Q: What does PBE give for GaAl3PAs3(11-20) (space group R3m) (8.0 Å film)?
A: The mean nearest-neighbour distance is 2.420 Å, the z_max − z_min of the slab's atomic positions is 6.610 Å and the minimum interatomic distance is 2.342 Å.

Task: estimate the PBEsol result for rhombohedral BiAlO3.
Answer: E_f -2.2 eV/atom

Q: What does PW91 give for a (0001)-oriented slab of Mg3Sn (about 13 Å thick, with Zn for the outermost Mg)?
A: The calculated energy gap is 0.0 eV.

Task: estimate the PBEsol result for B2AlAsSb2 (space group P3m1).
Answer: calculated largest gap near E_F 0.552 eV and calculated gap between the highest occupied and lowest unoccupied levels 0.552 eV

Q: What does PBE+D3(BJ) give for a freestanding sheet of Sb2SeTe2 (space group R3m) (1 layer)?
A: The calculated minimum direct band gap is 0.891 eV.
Experiment gives bulk Sb2SeTe2 (alloy, R-3m) a band gap of 0.24 eV (300 K, infrared transmission).

Q: What does optB86b-vdW give for a neutral Ge vacancy (V_Ge) in ordered Ge1.5Si1.5N4 (space group P-6) (28-atom cell, from the pure elements) (remark: doubtful: it includes the strain energy of another functional's geometry)?
A: The ΔE_f is 8.9 eV.

Task: estimate the PBEsol result for TiCo2Al2 (space group I4mm).
Answer: cell length a 2.806 Å and unit-cell parameter c 15.82 Å

Task: estimate the HSE06 result for a freestanding sheet of WSSe (space group P-3m1) (1 layer) (remark: doubtful).
Answer: E_vac − E_VBM 6.2 eV

Task: estimate the HSE06@PBE result for NaLiGa2Te4(100) (space group I-4) (6.8 Å film).
Answer: E_vac − E_VBM 5.6 eV

Q: What does PBE give for GaPSe4 (space group I-4)?
A: The E_f is -0.3 eV/atom.

Task: estimate the PBEsol result for a Pb-for-Al substitution (Pb_Al) (site 2 of 2) in ScInAl4N6 (space group Cm) (1 in 12).
Answer: cell length a 5.685 Å, length of lattice vector b 9.872 Å, unit-cell parameter c 5.201 Å, average nearest-neighbor distance at the 4-coordinate dopant site 2.253 Å and lattice volume change on a per-atom basis 3.850 %

Q: What does PBE give for zinc-blende GaAs (space group F-43m)?
A: The volume is 24 Å³/atom.
Experiment gives it a volume of 22.59 Å³/atom (diffraction).

Task: estimate the PBEsol result for MoCo3(111) (space group Pm-3m) (4.1 Å film).
Answer: mean density of states in a window of roughly ±0.2 eV centred on E_F 1.285 states/eV per atom, spin polarization near E_F -48.63 % and maximum spin magnetic moment on a single atom 0.847 Bohr magnetons

Task: estimate the PBE result for SnBi2SeS2 (space group Immm).
Answer: mean density of states in a window of roughly ±0.4 eV centred on E_F 0.452 states/eV per atom

Task: estimate the PBE result for the (11-20) surface of CaGeSi (space group R3m) (11.8 Å film).
Answer: surface energy 0.9 J/m^2

Q: What does PBEsol give for SrCaZn4P4 (space group C2/m)?
A: The volume is 19 Å³/atom.

Q: What does PBEsol give for ilmenite-type LiTaO3 (space group R-3)?
A: The bulk modulus is 90 GPa.
In experiments on LiTaO3 (R3c), the bulk modulus is 125.9 GPa (single crystal, 298 K, constant E, Reuss value from measured single-crystal elastic constants).

Q: What does r²SCAN give for KO3Br (space group R3m)?
A: The E_f is -0.7 eV/atom.
In experiments on it, the formation enthalpy is -360.2 kJ/mol (298 K).

Task: estimate the PW91 result for the neutral O interstitial (O_i) in perovskite KMgF3 (40-atom cell, from the pure elements) (remark: doubtful: it includes the strain energy of another functional's geometry).
Answer: ΔE_f 3.7 eV

Task: estimate the r²SCAN result for a Pb-for-In substitution (Pb_In) in CaIn2 (space group Cmcm) (under +1% of biaxial strain in the (10-10) plane, 25% Pb).
Answer: mean density of states in a window of roughly ±0.4 eV centred on E_F 0.361 states/eV per atom

Task: estimate the r²SCAN result for the (111) surface of Rh (space group Fm-3m) (4.4 Å film).
Answer: surface energy 2.2 J/m^2

Task: estimate the PBEsol result for a neutral Si vacancy (site 3 of 5) in SnSi5C6 (space group P3m1) (48-atom cell, from the pure elements).
Answer: ΔE_f 6.9 eV

Task: estimate the r²SCAN result for Hf2ZrTi4N7 (space group I4mm) (remark: doubtful: it includes the strain energy of another functional's geometry).
Answer: E_f -1.9 eV/atom

Task: estimate the PBE result for W2MoSi6 (space group C2/m).
Answer: minimum interatomic distance 2.604 Å